B2 AlPd, at a pressure of 5 GPa | GGA-PBEsol (remark: without LO-TO splitting) | highest zone-center phonon: 256 cm⁻¹
β-tritin tetranitride (space group P6₃/m, hexagonal), (0001) in-plane biaxial strain of +3%, no out-of-plane cell relaxation | PET-MAD-S 1.6 (machine-learned potential) (remark: without LO-TO splitting) | highest zone-center phonon: 702 cm⁻¹
Cs₆OI₄ (space group R3̄c, rhombohedral) | MACE-MPA-0 (machine-learned potential) (remark: without LO-TO splitting) | highest zone-center phonon: 191 cm⁻¹
ordered Zr₀.₅Ti₀.₅Se₂, 2D sheet, ε_biax = +1.6% in plane | GFN1-xTB (tight binding) (remark: without LO-TO splitting) | highest zone-center phonon: 229 cm⁻¹
hcp aluminium, (0001) biaxial strain, ε = -2.4% | GGA-PBE (remark: without LO-TO splitting) | highest zone-center phonon: 296 cm⁻¹
AgLiH₂ (space group R3̄m, rhombohedral) | LDA (remark: without LO-TO splitting) | highest zone-center phonon: 972 cm⁻¹
zinc germanium dinitride (space group R3m, rhombohedral), ε_[0001] = +1%, uniaxial | GGA-PBEsol (remark: without LO-TO splitting) | highest zone-center phonon: 760 cm⁻¹; vs lab value: unstrained ZnGeN2 (Pna21): highest zone-centre phonon 785.9 cm⁻¹ (single crystal, polarized micro-Raman)
B2 NiAl | r²SCAN (remark: without LO-TO splitting) | highest zone-center phonon: 311 cm⁻¹